Calculated properties

TiS2, sheet
functional: HSEsol
calculated smallest direct gap: 1.033 eV

ordered Mg₀.₅Zn₀.₅F₂ [I4₁/amd], at 7.5 GPa
functional: HSE06@PBE
calculated smallest direct gap: 6.944 eV

4H-SiC [P63mc], +4.5% biaxial strain in the (0001) plane
functional: HSE06@PBE
calculated smallest direct gap: 4.085 eV
observed: unstrained SiC (3C, F-43m): smallest direct gap 5.8 eV (X5v-X1c critical point transition, assigned with band calculation, reflectivity)

LiICl₂ [R-3m]
functional: GW (G₀W₀@LDA)
calculated smallest direct gap: 4.143 eV

fluorite magnesium difluoride [Fm-3m]
functional: PBE
calculated smallest direct gap: 6.892 eV
observed: MgF2 (P42/mnm): band gap 12.0 eV

tetragonal SrHfO3 [I4/mcm]
functional: vdW-DF-C09
calculated smallest direct gap: 4.114 eV
observed: SrHfO3 (Pnma): band gap 6.1 eV (film, spectroscopic ellipsometry)

W₂Mo₂S₃Se₅ [P3m1], at 2 GPa
functional: HSE06@PBE
calculated smallest direct gap: 1.931 eV

Al3As2Sb [P3m1], -1.5% uniaxial strain along [1-100]
functional: PBE0@PBE
calculated smallest direct gap: 1.657 eV

rutile tin(IV) oxide [P4₂/mnm], +0.75% uniaxial strain parallel to [001]
functional: HSE06@PBE
calculated smallest direct gap: 2.288 eV
observed: SnO2 (P42/mnm): band gap 3.5 eV (n-type electrode)

lanthanum scandium oxide La₃ScO₆ [Cm]
functional: WC
calculated smallest direct gap: 3.109 eV

rubidium strontium tin bromide Rb₂SrSnBr₆ [P2₁/c]
functional: r²SCANh
calculated smallest direct gap: 2.475 eV

Al₃P₂As [P3m1]
functional: GW (G₀W₀@LDA)
calculated smallest direct gap: 2.887 eV